Simulation summary

CrMn₄Nb₅ [#123], -4.5% biaxial strain in the (001) plane / GGA-PBEsol / density of states N(E) averaged over approximately E_F ± 0.2 eV 0.631 states/eV per atom / largest on-site spin moment 0.000 Bohr magnetons / strain energy per atom 92.99 meV per atom / average in-plane normal stress (+ tensile, − compressive) -24.33 GPa
CNZr₄ [#65] / TM / density of states N(E) averaged over approximately E_F ± 0.2 eV 0.616 states/eV per atom
C₁₈H₁₆Cl₂N₄O₂Te₂ [#2] / rVV10 (remark: without LO-TO splitting) / maximum zone-center phonon frequency (no LO-TO splitting) 3215 1/cm
gamma-glycine (C2H5NO2) [P31] / HSE06+D3 / calculated smallest valence-to-conduction band gap at the same k-point 6.989 eV [measured: optical gap = 4.86 eV (UV-vis transmission)]